Computed values

According to GGA-PBE, the (100) surface plane of cubic ZrC has a vacuum work function of 4.1 eV. Measurements on ZrC (Fm-3m) find a work function of 3.9 eV. At the r²SCAN level, the (010) surface plane of VAs (space group Cmcm, orthorhombic) shows a vacuum work function of 5.0 eV. According to r²SCAN, the (001) surface plane of α-Pt₂Si has a vacuum work function of 5.1 eV. Experiment gives Pt2Si (I4/mmm) a work function of 5.17 eV (photoemission in ultrahigh vacuum). At the r2SCAN+rVV10 level, the (110) surface of AcPt3S4 (space group Pm-3n) shows a vacuum work function of 5.1 eV. At the GGA-PBE level, the (211) surface plane of La₂IrAg (space group Fm-3m, cubic) shows a vacuum work function of 3.0 eV. According to r2SCAN+rVV10, the (001) surface plane of BaMgSi (space group P4/nmm, tetragonal) has a vacuum work function of 1.7 eV. According to r²SCAN, the (110) surface plane of LaNiSi₂ (space group Cmcm, orthorhombic) (non-spin-polarized) has a vacuum work function of 2.7 eV. At the r²SCAN level, the (20-21) surface plane of 2H-Ag shows a vacuum work function of 4.3 eV. In the lab, Ag (Fm-3m) shows a work function of 4.26 eV (pure bulk). At the r²SCAN level, the (103) surface plane of BaMg₂Ge₂ (space group I4/mmm, tetragonal) shows a vacuum work function of 3.3 eV. According to r²SCAN, the (001) surface plane of AcPdN (space group P4₂/mmc, tetragonal) has a vacuum work function of 1.8 eV. According to r²SCAN, the (112) surface of Pt2Ge (space group Pnma) has a vacuum work function of 5.2 eV. At the r²SCAN level, the (311) surface plane of Zr₂ReOs (space group Fm-3m, cubic) shows a vacuum work function of 3.5 eV. According to r2SCAN+rVV10, the (010) surface plane of GeIrS (space group Pca2₁, orthorhombic) has a vacuum work function of 5.3 eV. At the GGA-PBE level, the (110) surface plane of Ba₂BiSb₂ (space group Immm, orthorhombic) shows a vacuum work function of 3.7 eV. According to r²SCAN, the (110) surface of beta-PtO2 (space group Pnnm) has a vacuum work function of 7.0 eV. At the GGA-PBE level, the (100) surface plane of Ba₃Pb₅ (space group Cmcm, orthorhombic) shows a vacuum work function of 2.5 eV.